Formula & Space group & Case & Method & Remark & Result & experiment \\
\hline
Co8 Mo1 V1 & P4/m, no. 83 & - & r²SCAN+SOC & doubtful & density of states within about 0.2 eV of the Fermi level 0.722 states/eV per atom; largest spin moment on one atom 1.714 μB; largest orbital moment on one atom, in size 0.067 μB & - \\
MgLuCu2 & Amm2 & - & r²SCAN-L & - & density of states within about 0.2 eV of the Fermi level 0.578 states/eV per atom; mean Fermi velocity 4.972 10⁵ m/s & - \\
C₆H₁₀N₂O₄ & Ibam, no. 72 & under 4.5 GPa & rVV10 & - & volume 7.1 Å³/atom & C6H10N2O4 (Ibam) at ambient pressure: volume 8.17 Å³/atom (293 K, diffraction) \\
magnesium titanium trioxide & P4mm, no. 99 & - & GW (G0W0 from PBE) & - & calculated smallest direct gap 5.083 eV & MgTiO3 (R-3): band gap 3.7 eV (298 K) \\
In1 Lu2 Ni4 Si3 & P4̄m2, no. 115 & using the La₂Ni₄InSi₃ cell parameters & DFT (r2SCAN) & - & mean distance to the nearest neighbour 2.518 Å; mean distance from the Lu site to its 17 nearest neighbours 3.207 Å & - \\
Cl1 Pr1 Se1 & P4/nmm, no. 129 & - & DFT (r2SCAN) & - & lowest optical phonon at the zone centre (negative if imaginary) 67.50 cm⁻¹ & - \\
SnTe & Pnma & +0.8% biaxial strain in the (100) plane & r²SCAN+rVV10 & - & longest distance from Te to its first shell of neighbours 2.993 Å; strain normal to the (100) plane -0.274 % & - \\
Al1 Hg2 Li1 Se4 & I4̄, no. 82 & - & WC & without LO-TO splitting & highest zone-center phonon frequency 383 cm-1 & - \\
Mn3NP & Cmcm & spins ferromagnetic & hybrid DFT (HSE06) & - & calculated band gap 0.00 eV & - \\
F8 In1 Nb1 & Amm2, no. 38 & - & DFT (LDA) & doubtful: it includes the strain energy of another functional's geometry & formation energy -2.99 eV/atom & - \\
Co1 Ge1 Mn1 & P6₃/mmc, no. 194 & - & hybrid DFT (HSE06) & - & density of states within about 0.2 eV of the Fermi level 0.224 states/eV per atom; spin polarisation near the Fermi level -4.87 %; largest spin moment on one atom 3.680 μB & ordered moment 2.4 μB (hexagonal Ni2In-type, for Mn, NMR) \\
C₁₀H₄F₂O₂Se & Pnma, no. 62 & - & SevenNet-l3i5+D3(BJ) (machine-learned potential) & without LO-TO splitting & highest zone-center phonon frequency 3339 cm-1 & - \\
V2Ni3 & Cmcm & - & DFT (r2SCAN) & - & longitudinal speed of sound in a polycrystal 6.263 km/s; transverse speed of sound in a polycrystal 3.039 km/s; elastic Debye temperature 450.5 K & - \\
KUCuS3 & Cmcm & - & DFT (r2SCAN) & - & largest spin moment on one atom 2.093 μB & - \\
Pd5 Pt4 & I4/mmm, no. 139 & under 4 GPa & DFT (PBEsol) & - & volume 14.6 Å³/atom & - \\
Br4 I1 Tl5 & C2/m, no. 12 & +3% equibiaxial strain in (001) & DFT (r2SCAN) & - & hole mass (harmonic mean over directions) 0.450 m_e; energy relative to the unstrained cell 4.275 meV/atom; mean in-plane stress, positive in tension 0.610 GPa & - \\